First-principles data

DFT-r2SCAN run on rhombohedral Bi₅Sb₃ (R3m), uniaxial strain ε = +0.8% along [112̄0] finished: mean transverse normal strain = -0.315 %
DFT-r2SCAN run on Ir2Si (P63/mmc), at 5 GPa finished: lowest ω_opt(Γ) (< 0 if imaginary) = -160.4 cm⁻¹
GW (G0W0@PBE) run on trigonal LuScO₃ (P3m1) (remark: doubtful) finished: theoretical minimum direct band gap = 4.497 eV
rev-vdW-DF2 run on monoclinic Mg₃GeO₄ (Cm), under biaxial strain of -3% in the (010) plane finished: distance from germanium to the furthest atom in its first coordination sphere = 1.904 Å, out-of-plane strain ε⊥ for the (010) orientation = 1.653 %
revPBE+D3 run on AlB3N4 (Imm2), at 3 GPa finished: theoretical energy gap = 2.2 eV
DFT-PBE run on monoclinic In₄Al₂P₅As (Pm) finished: theoretical minimum direct band gap = 0.795 eV
GW (G0W0@PBE) run on trigonal ordered AlAs₀.₅P₀.₅ (P3m1) finished: theoretical energy gap = 2.4 eV
DFT-PBEsol run on orthorhombic MnFe₂Co₂ (Fmmm) finished: spin polarization near EF = 4.68 %, highest spin moment of any atom = 2.363 μB
DFT-r2SCAN run on Ba3TaTi2O9 (P4/mmm), +3.38% shear strain between [100] and [001] finished: mean nearest-neighbour distance = 2.146 Å, shortest Ba–X distance (X in the first shell) = 2.726 Å, distance from barium to the furthest atom in its first coordination sphere = 3.016 Å
GFN1-xTB (tight binding) run on rhombohedral Si₃C (R3m) (remark: doubtful: it relaxed to a cell whose proportions differ from the given one's by over 8%) finished: atomic volume = 16 A^3/atom
HSEsol run on K2O6BrCl (R3m), +2.4% uniaxial strain along [1-100] finished: theoretical energy gap = 5.8 eV
Stillinger-Weber (force field) run on Hg8S2Se3Te3 (Pm) finished: Voigt–Reuss–Hill shear modulus = 16.84 GPa, Young's modulus E in the Hill approximation = 45.40 GPa, ν_VRH = 0.348, speed of sound (longitudinal, polycrystalline) = 2.984 km s⁻¹, shear sound speed (polycrystalline) = 1.440 km s⁻¹, Debye temperature from elastic wave velocities = 156.4 K
DFT-PBE run on Li4SbNbO6 (C2) finished: heat of formation = -2.1 eV per atom
DFT (LDA) run on rutile HfO₂ finished: theoretical minimum direct band gap = 3.813 eV; vs measured: HfO2 (monoclinic, P21/c): smallest direct gap 5.61 eV (powder, 300 K, diffuse reflectance)
PET-MAD-S 1.6 (machine-learned potential) run on orthorhombic ordered Hf₀.₅Ti₀.₅N (Pmmn), P = 3 GPa finished: atomic volume = 10 A^3/atom
PBE+D3(BJ) run on trigonal GaSbP₂ (P3m1) finished: atomic volume = 24 A^3/atom